First-principles data

SevenNet-0 (machine-learned potential) predicts that NaPF6 in R-3 has a compression modulus of 16 GPa.
HSE06@PBE predicts that LiNbO3-type magnesium metasilicate (uniaxially strained by -0.8% along [1-100]) has a computed bandgap energy of 7.50 eV. Experimentally, unstrained MgSiO3 (enstatite, Pbca) has a band gap of 8.8 eV (300 K, normal-incidence specular reflectance).
DFT-r2SCAN predicts that tetragonal lead copper sulfide (PbCu2S2) in I4/mmm (remark: doubtful) has a Debye temperature ΘD from the average sound velocity of 230.2 K.
PET-MAD-S 1.6 (machine-learned potential) predicts that cubic lanthanum ruthenium phosphide (LaRu4P12) in Im-3 ((001) in-plane biaxial strain of -1.5%, no out-of-plane cell relaxation) has a strain energy Es of 7.292 meV per atom and an avg. in-plane stress (+ = tension) of -5.195 GPa.
DFT-PBEsol predicts that tetragonal BaSbPO2 in P4/mmm has a heat of formation of -1.15 eV/atom.
DFT-PBEsol predicts that orthorhombic Hg4TeSeS2 in Fmm2 has a volume per atom of 24.5 Å3/atom.
WC predicts that hexagonal VAl intermetallic in P-6m2 (+1.5% (0001) biaxial strain) has an electronic density of states near the Fermi level (within about 0.2 eV) of 0.716 states/eV per atom and a mean Fermi velocity ⟨vF⟩ of 3.607 10⁵ m/s.
DFT (LDA) predicts that AgLaO2 in R-3m (on the lattice of KLaO2) (remark: without LO-TO splitting) has a maximum zone-center phonon frequency (no LO-TO splitting) of 381 1/cm.
DFT-PBEsol predicts that GeSi5N8 in Pm (+1.5% biaxial strain in the (010) plane) has a d_max from Ge to its first coordination shell of 1.853 angstrom and a strain along the (010) plane normal of -0.600 %.
DFT-PBEsol gives monoclinic ZrHfGe2O8 in Cm a volume per atom of 12.6 Å3/atom.
DFT (LDA) predicts that CsCl-type titanium aluminide has a heat of formation of -0.29 eV/atom. As measured, TiAl (P4/mmm) has a formation enthalpy of -72.81 kJ/mol.
DFT (LDA) gives rhombohedral niobium titanium carbide (NbTi3C4) in R-3m an a of 3.052 angstrom, a lattice parameter c of 29.79 angstrom, a calculated density of 5.898 g/cm^3, a mean nearest-neighbour distance of 2.148 angstrom, a shortest bond length from Ti to its first coordination sphere of 2.137 angstrom and a d_max from Ti to its first coordination shell of 2.155 angstrom.